compound & symmetry & case & method & result & expt. \\
\hline
Pb$_2$YSbO$_6$ & C2/c & temperature: 300 & Boltzmann equation in PET-OMat, on a structure that the potential relaxed and DFT didn't & average κ$_L$ at 300 K (MLIP, BTE) 1.09 W/m-K; lattice thermal conductivity (LTC) along the highest-LTC direction, MLFF-based BTE, 300 K 1.18 W/m-K; lowest directional lattice thermal conductivity at 300 K from the Boltzmann transport equation with a machine-learning interatomic potential 1.01 W/m-K; ratio of maximum to minimum directional lattice thermal conductivity at 300 K from the Boltzmann transport equation with a machine learning interatomic potential 1.16; orientation-averaged phonon thermal conductivity at 300 K excluding phonon-isotope scattering (BTE with MLIP force constants) 1.09 W/m-K; MLIP-BTE average phonon linewidth normalized by frequency at 300 K 6.9 % & - \\
CoMnO$_3$ & R-3 & - & a learned potential, quasi-harmonic to first order, on a structure that the potential relaxed and DFT didn't & axial thermal expansivity (1/c)(dc/dT) at 300 K from an ML potential 8.5 10⁻⁶/K & - \\
Ba$_2$OS & R-3m & - & r2SCAN+rVV10 & volume 26.2 Å3/atom & - \\
GaBr$_2$O$_4$(ClO$_2$) & P2$_1$/m & - & r2SCAN, of the electrons alone, at long wavelengths & optical refractive index 1.676; refractive index anisotropy (Δn) 0.347 & - \\
tetragonal Cs1 I4 Tl1 & #82 & - & DFT (r2SCAN) & calculated density 4.71 g/cc; energy above the convex hull of competing phases 19 meV per atom; cohesive energy (E$_{coh}$) 2.17 eV per atom & - \\
BaInSn & P-6m2 & - & phonons alone in r2SCAN, at 300 K & electron λ$_{mfp}$ (300 K, r2SCAN) 4.3 nm & - \\
2H-MoS$_2$ & P6$_3$/mmc & - & r2SCAN+D4 & smallest separation ΔE$_{min}$ to the next band for near-edge hole states 0.52 eV; hole effective mass in the lightest direction 0.72 m_e; hole effective mass in the heaviest direction 0.88 m_e; separation ΔE between the top valence band and the next lower band at the hole band edge 1.09 eV; larger of the average electron and hole effective masses 0.76 m_e & hole mass = 0.8 m_e (2H, in the basal plane, 20 K, ARPES) \\
NbSeCl$_3$ & P2/c & - & r2SCAN+D4 & calculated density 3.63 g/cc; energy above the convex hull of competing phases -7 meV per atom & - \\
Cs$_2$CaBr$_4$ & I4/mmm & - & r2SCAN+rVV10 & E$_f$ -2.19 eV per atom & - \\
SrPtN & P4/mmm & - & rev-vdW-DF2 & magnetic moment per atom 0.00 μ_B/atom & - \\
RbCrSCl & P4/nmm & - & r2SCAN+rVV10 & conduction-band density of states effective mass 2.13 m_e; effective electron mass m$_n$* in the direction of lowest mass 0.78 m_e; energy of the next band above the CBM at the same k-point, relative to the CBM 0.00 eV; hole DOS mass 4.50 m_e; hole effective mass in the lightest direction 3.95 m_e; separation ΔE between the top valence band and the next lower band at the hole band edge 0.62 eV & - \\
GaTeCl & Pnnm & - & r2SCAN+rVV10 & volume 28.7 Å3/atom & volume = 28.80 Å³/atom (diffraction) \\